Computed values

Compound	Space group	Case	Theory	Computed bandgap energy [eV]	measured
CdHgZn2Se4	P3m1, trigonal	P3m1 order with 10% unlike pairs	revPBE	0.24	-
Ga4SeS3	Pm, monoclinic	-	DFT (PBE)	1.74	-
HfZrCrN3	P3m1, trigonal	on the lattice of HfZrTiN3	DFT-LDA	0.00	-
half-Heusler LaPtBi	F-43m	-	HSE06 hybrid DFT	0.00	-
yttrium orthoniobate	P2/c, monoclinic	+2.4% biaxial strain in the (001) plane	DFT (PBEsol)	3.37	unstrained YNbO4 (C2/c): optical gap 4.4 eV (luminescence excitation spectrum)
chalcopyrite magnesium silicon diphosphide	-	+0.8% uniaxial strain along [001]	SCAN	1.68	unstrained MgSiP2 (I-42d): band gap 2.2 eV
LiPdGaH6	P-31c	-	WC	0.00	-
Nb4AlC3	P63/mmc	-1.5% uniaxial strain along [1-100]	DFT (PBE)	0.00	unstrained Nb4AlC3 (Ti4AlN3 type, P63/mmc): band gap 0 eV (metallic, no gap)
Ta3NbO10	Amm2, orthorhombic	-3.6% biaxial strain in the (001) plane, other dimensions held	DFT (PBE)	3.11	-
cubic barium titanium oxide	-	-2.4% biaxial strain in the (001) plane	LDA+U	2.14	unstrained BaTiO3 (Pm-3m): band gap 3.41 eV (thermal gap from high-temperature equilibrium conductivity (above 600 C), conductivity minimum vs PO2)
vacancy-ordered double perovskite rubidium hexachlorotellurate(IV)	-	-3.6% biaxial strain in the (001) plane	DFT (PBE)	2.51	unstrained Rb2TeCl6 (Fm-3m): optical gap 2.38 eV (300 K, diffuse reflectance)
ScGe2GaTe5	P3m1, trigonal	-	DFT (PBE)	0.00	-
elemental selenium	P3221, trigonal	at 4.5 GPa	HSE06 hybrid DFT	0.62	Se (hexagonal, P3121) at ambient pressure: band gap 1.74 eV (300 K, direct)
Ca2GaSi	Amm2	-	DFT (PBEsol)	0.00	-
Ta3NbC2N2	P3m1	+1% uniaxial strain along [0001]	DFT-LDA	0.00	-
corundum-type gallia	-	-	PBE+D2	2.38	band gap 5.1 eV (α, corundum)